Simulation summary

1. wurtzite InP, -0.75% strain applied along the [1-100] axis: r2SCAN volume 26 Å3/atom; vs observed: unstrained InP (F-43m): volume 25.27 Å³/atom (diffraction)